{"formula": "Cs2Al2As2S", "sg": "C2/m", "case": "on the lattice of Cs2Al2P2S", "xc": "DFT (PBEsol)", "calculated band gap [eV]": 1.51}
{"formula": "SrAg5", "sg": "P6/mmm", "xc": "DFT (r2SCAN)", "crystal density [g/cc]": 8.021, "nearest-neighbor distance averaged over all atoms [Å]": 2.906, "lattice parameter along the a axis [Å]": 5.709, "length of lattice vector c [Å]": 4.597, "d_avg (Ag site to first-shell neighbours) [Å]": 2.837, "observed": "density = 8.16 g/cm³ (hexagonal), a = 5.68, c = 4.62 Å (D2d)"}
{"formula": "ZnCu₂Sc₃", "sg": "P4/mmm, No. 123", "case": "+1% uniaxial strain parallel to [110]", "xc": "DFT (PBEsol)", "N(E) within ~0.2 eV of E_F [states/eV per atom]": 0.748, "E_strained − E_unstrained [meV atom⁻¹]": 0.800, "tension-positive uniaxial stress [GPa]": 1.168}
{"formula": "AlCu₂Ag", "sg": "P6̄m2, No. 187", "xc": "DFT (r2SCAN)", "remark": "without LO-TO splitting", "highest phonon wavenumber at q = 0 (without LO–TO splitting) [cm-1]": 328}
{"formula": "Ge₂SiC", "sg": "P3m1, No. 156", "xc": "hybrid DFT (HSE06)", "remark": "without LO-TO splitting", "highest phonon wavenumber at q = 0 (without LO–TO splitting) [cm-1]": 764}
{"formula": "CaSr₅O₆", "sg": "C2/m, No. 12", "xc": "r²SCAN+D3(BJ)-ATM", "remark": "doubtful", "CBM effective mass [m0]": 0.52}
{"formula": "chalcopyrite beryllium silicon nitride", "sg": "I4̄2d, No. 122", "case": "biaxially strained by -0.75% in the (100) plane", "xc": "DFT (r2SCAN)", "average volume per atom [Å3/atom]": 8.3, "observed": "unstrained BeSiN2 (Pna21): volume = 8.36 Å³/atom (diffraction)"}
{"formula": "Pd4Te7Se", "sg": "P3m1", "xc": "hybrid DFT (HSE06)", "calculated band gap [eV]": 0.00}
{"formula": "ordered Ta₁.₅Nb₀.₅Mo", "sg": "P4/mmm, No. 123", "xc": "SevenNet-0 (machine-learned potential)", "incompressibility [GPa]": 230}
{"formula": "Cd₄Mg₂TeSSe₄", "sg": "C2/m, No. 12", "xc": "hybrid DFT (HSE06)", "remark": "doubtful: it includes the strain energy of another functional's geometry", "ΔE_f [eV per atom]": -0.80}
{"formula": "hexagonal vanadium disilicide", "case": "biaxially strained by +2% in the (112̄0) plane", "xc": "DFT (LDA)", "calculated band gap [eV]": 0.00, "observed": "unstrained VSi2 (P6222): band gap = 0 eV (a metal, no gap)"}
{"formula": "ordered Mg₀.₅Zn₀.₅S", "sg": "Pna2₁, No. 33", "case": "biaxially strained by +1% in the (001) plane", "xc": "DFT (PBEsol)", "average volume per atom [Å3/atom]": 21.1}
{"formula": "Zr₂NbCN₂", "sg": "I4mm, No. 107", "xc": "DFT (r2SCAN)", "ρλ product along [001] [10⁻¹⁶ Ω m²]": 23.74}
{"formula": "HfAgCsF₆", "sg": "P312, No. 149", "case": "+4.5% [11̄00]/[112̄0] shear strain", "xc": "DFT (PBEsol)", "remark": "without LO-TO splitting", "highest phonon wavenumber at q = 0 (without LO–TO splitting) [cm-1]": 566}
{"formula": "Cs2Zn2AsP", "sg": "C2/m", "xc": "hybrid DFT (HSE06)", "crystal density [g/cc]": 4.637, "nearest-neighbor distance averaged over all atoms [Å]": 2.860, "lattice parameter along the a axis [Å]": 24.60, "b lattice parameter [Å]": 4.204, "length of lattice vector c [Å]": 7.287, "angle β between the conventional lattice vectors a and c [°]": 107.2}
{"formula": "HgCaO₂", "sg": "P6₃/mmc, No. 194", "xc": "hybrid DFT (HSE06)", "remark": "without LO-TO splitting", "highest phonon wavenumber at q = 0 (without LO–TO splitting) [cm-1]": 746}
{"formula": "La2ZnO4", "sg": "I4/mmm", "xc": "r²SCAN+rVV10", "CBM effective mass [m0]": 0.35}
{"formula": "Ag₂Li₂SeTe", "sg": "P6̄m2, No. 187", "xc": "DFT (PBEsol)", "ΔE_f [eV per atom]": -0.49}
{"formula": "Hg₄MgSe₂Te₃", "sg": "R3m, No. 160", "xc": "DFT (PBEsol)", "lowest Γ-point phonon frequency excluding acoustic modes (imaginary reported as negative) [cm-1]": 15.16}
{"formula": "wurtz-stannite CdCu₂SiS₄", "xc": "evGW@r²SCAN", "remark": "doubtful: the differences between the cells may be largely numerical noise or rounding", "calculated lowest direct bandgap [eV]": 2.114, "observed": "band gap = 2.45 eV (orthorhombic)"}
{"formula": "IrCaGe₂", "sg": "R3̄m, No. 166", "xc": "PBEsol+SOC", "N(E) within ~0.2 eV of E_F [states/eV per atom]": 0.588}
{"formula": "RbSrAs", "sg": "P4/nmm", "xc": "hybrid DFT (HSE06)", "ΔE_f [eV per atom]": -0.88}
{"formula": "PdCo₃", "sg": "Immm, No. 71", "xc": "DFT (r2SCAN)", "net spin moment [μ_B/atom]": 1.53}
{"formula": "Sn3Pb2Si3", "sg": "P3m1", "case": "+0.5% biaxial strain in the (10-10) plane", "xc": "DFT (r2SCAN)", "E_strained − E_unstrained [meV atom⁻¹]": 0.521, "⟨σ_∥⟩ (tension positive) [GPa]": 0.542}